DFT-LDA run on Ta2Co3NiSi4 [P-4m2] finished: magnetic moment per atom = 0.0 μB per atom
DFT (PBEsol) run on K2ReF6 [P-3m1] finished: magnetic moment per atom = 0.3 μB per atom
LDA+U run on CsAuMnTe2 [Cmme], spins 120° spiral finished: magnetic moment per atom = 0.0 μB per atom
MS1 run on Ag4Co [Ibam] finished: magnetic moment per atom = 0.4 μB per atom
DFT-LDA run on CrSi2 [P4/mmm] (remark: not the ground state) finished: magnetic moment per atom = 0.3 μB per atom
LAK run on Ta2Cr3Fe [R-3m] finished: magnetic moment per atom = 0.6 μB per atom
DFT (PBEsol) run on Pb2FeMoO6 [P4/mmm] finished: magnetic moment per atom = 0.3 μB per atom
HSE06 hybrid DFT run on CrGaBr2F [P4/mmm], spins alternating (100) planes finished: magnetic moment per atom = 0.0 μB per atom
r²SCAN+rVV10 run on β-O finished: magnetic moment per atom = 1.0 μB per atom
M06-2X run on orthorhombic perovskite FeTiO3 (remark: not the ground state) finished: magnetic moment per atom = 0.8 μB per atom
r²SCAN-L run on FeB [Cmcm], +1.5% uniaxial strain along [010] finished: magnetic moment per atom = 0.7 μB per atom [lab value: FeB (Pnma): net moment = 0.55 μB/atom (from magnetic isotherms, on a polycrystal)]
DFT-LDA run on VSn3Se8 [P-3m1], -0.75% biaxial strain in the (0001) plane finished: magnetic moment per atom = 0.1 μB per atom